compound & space group & system & measured & theory & remark & result \\
\hline
stishovite (SiO2) & P42/mnm & N substituting for O, 25% N & - & LDA & - & length of lattice vector a 4.198 Å; c lattice constant 2.716 Å; average bond length at the dopant site (3 nearest neighbors) 1.800 Å; per-atom volume change ΔV/V0 3.349 % \\
WMo3S6Se2 & P3m1 & - & - & PBE+D3(BJ) & - & length of lattice vector a 3.180 Å; c lattice constant 24.52 Å \\
Ru2O3 & C2/c & F replacing O (F_O) (site 2 of 2), with 4.17% fluorine & - & PBE & - & length of lattice vector a 8.367 Å; unit-cell parameter b 5.303 Å; c lattice constant 5.495 Å; average bond length at the dopant site (4 nearest neighbors) 2.209 Å; per-atom volume change ΔV/V0 1.006 % \\
Cd2Hg2S3Se & R3m & Al replacing Hg (Al_Hg) (next to 3 S and 1 Se), on 1 of 8 sublattice sites & - & PBE & - & length of lattice vector a 4.256 Å; c lattice constant 41.54 Å; average bond length at the dopant site (4 nearest neighbors) 2.366 Å; per-atom volume change ΔV/V0 -0.758 % \\
Sr2ZnB2O6 & C2/m & - & - & PBE & - & length of lattice vector a 9.310 Å; unit-cell parameter b 5.155 Å; c lattice constant 6.172 Å; ρ 4.539 g/cm^3; avg. NN distance rNN 1.676 Å; average nearest-neighbor distance around Zn (CN = 6) 2.173 Å \\
zinc-blende ZnO & - & Al replacing Zn (Al_Zn), on 1 of 16 sublattice sites & - & PBEsol & - & length of lattice vector a 4.556 Å; average bond length at the dopant site (4 nearest neighbors) 1.800 Å; per-atom volume change ΔV/V0 -0.155 % \\
GaAlO3 & - & (100) film, about 12 Å thick (on the ordered crystal's own axes) & - & PBE & - & length of lattice vector a 2.992 Å; unit-cell parameter b 5.785 Å; avg. NN distance rNN 1.862 Å; thickness between the outermost atoms 9.952 Å \\
orthorhombic GeSe & - & - & a = 10.833, b = 3.836, c = 4.395 Å (orthorhombic alpha-GeSe, single crystal, 250.7 K, Pnma setting, single-crystal XRD, on the paper's own axes), density = 5.6 g/cm³ (orthorhombic, 298 K) & rev-vdW-DF2 & - & length of lattice vector a 10.97 Å; unit-cell parameter b 3.884 Å; c lattice constant 4.390 Å; ρ 5.382 g/cm^3; avg. NN distance rNN 2.589 Å; average spacing between adjacent layers 5.487 Å \\
ordered GaTe0.25Se0.75 & P3m1 & Cl replacing Se (Cl_Se) (site 2 of 3), with 8.33% chlorine & - & PBE+D3(BJ) & - & length of lattice vector a 3.872 Å; c lattice constant 16.08 Å; average bond length at the dopant site (3 nearest neighbors) 2.593 Å; per-atom volume change ΔV/V0 0.787 % \\
Li2TiF6 & P42/mnm & Bi substituting for Ti, 1 in 4 & - & r2SCAN & - & length of lattice vector a 4.681 Å; c lattice constant 9.045 Å; average bond length at the dopant site (6 nearest neighbors) 2.123 Å; per-atom volume change ΔV/V0 4.436 % \\
Sn3Si8Ge & P31m & Sb replacing Si (Sb_Si) (next to 1 Si and 3 Sn), with 12.5% antimony & - & r2SCAN & - & length of lattice vector a 7.126 Å; c lattice constant 6.779 Å; average bond length at the dopant site (4 nearest neighbors) 2.747 Å; per-atom volume change ΔV/V0 4.856 % \\
Hf2ZrSe3Te3 & Cm & - & - & PBE+D3(BJ) & - & length of lattice vector a 19.78 Å; unit-cell parameter b 3.797 Å; c lattice constant 6.406 Å; ρ 7.371 g/cm^3; avg. NN distance rNN 2.731 Å; ∠(a, c) of the conventional cell 90.99 deg \\
TiMoSi2 & Pmn21 & - & - & r2SCAN & - & length of lattice vector a 3.942 Å; unit-cell parameter b 6.051 Å; c lattice constant 4.837 Å \\
ordered Hg0.25Zn0.75S & P3m1 & Br replacing S (Br_S) (site 4 of 4), (0001) biaxial strain ε∥ = +0.75% (ordered-cell indexing), 25% Br & - & PBE & - & length of lattice vector a 3.958 Å; c lattice constant 14.53 Å; average bond length at the dopant site (4 nearest neighbors) 2.836 Å; per-atom volume change ΔV/V0 12.15 % \\
In & Im-3m & - & In (face-centred tetragonal, I4/mmm): density = 7.3 g/cm³ (293.2 K) & PBE & - & length of lattice vector a 3.818 Å; ρ 6.849 g/cm^3; avg. NN distance rNN 3.307 Å; average nearest-neighbor distance around In (CN = 8) 3.307 Å \\
MnFeTi2O6 & R3 & Zr replacing Ti (Zr_Ti) (site 2 of 2), on 1 of 8 sublattice sites & - & PBEsol & not the ground state & length of lattice vector a 5.106 Å; c lattice constant 13.93 Å; average bond length at the dopant site (6 nearest neighbors) 2.092 Å; per-atom volume change ΔV/V0 1.870 % \\
MnIn2O4 & I41/amd & N replacing O (N_O), on 1 of 16 sublattice sites & - & r2SCAN & - & length of lattice vector a 6.371 Å; c lattice constant 9.006 Å; average bond length at the dopant site (4 nearest neighbors) 2.123 Å; per-atom volume change ΔV/V0 -0.755 % \\
PtPdS4 & P2/m & - & - & PBE+D3(BJ) & - & length of lattice vector a 4.553 Å; unit-cell parameter b 3.574 Å; c lattice constant 6.204 Å; ρ 7.069 g/cm^3; avg. NN distance rNN 2.387 Å; ∠(a, c) of the conventional cell 90.16 deg \\
Ba2TiPbO6 & P4mm & Al replacing Ti (Al_Ti), on 1 of 4 sublattice sites & - & PBEsol & - & length of lattice vector a 5.775 Å; c lattice constant 4.284 Å; average bond length at the dopant site (5 nearest neighbors) 1.885 Å; per-atom volume change ΔV/V0 -0.470 % \\
Ta2Nb2C3 & R3m & vanadium replacing Ta (3-fold site), on 1 of 8 sublattice sites & - & PBEsol & - & length of lattice vector a 3.100 Å; c lattice constant 30.40 Å; average bond length at the dopant site (3 nearest neighbors) 2.015 Å; per-atom volume change ΔV/V0 -1.029 % \\
B3P2N & Cmc21 & - & - & PBEsol & - & length of lattice vector a 8.963 Å; unit-cell parameter b 5.145 Å; c lattice constant 4.911 Å \\
NbW2MoSe8 & P-6m2 & Bi replacing W (Bi_W), with 12.5% bismuth & - & r²SCAN+D3(BJ) & - & length of lattice vector a 3.391 Å; c lattice constant 25.78 Å; average bond length at the dopant site (6 nearest neighbors) 2.743 Å; per-atom volume change ΔV/V0 2.547 % \\
HfZrTa2S8 & P2/m & - & - & PBE+D3(BJ) & - & length of lattice vector a 6.009 Å; unit-cell parameter b 3.447 Å; c lattice constant 11.50 Å \\
ordered Mg0.4Zn0.6Te & R3m & P replacing Te (P_Te) (site 4 of 5), on 1 of 20 sublattice sites & - & PBEsol & - & length of lattice vector a 4.339 Å; c lattice constant 54.17 Å; average bond length at the dopant site (4 nearest neighbors) 2.456 Å; per-atom volume change ΔV/V0 -1.797 % \\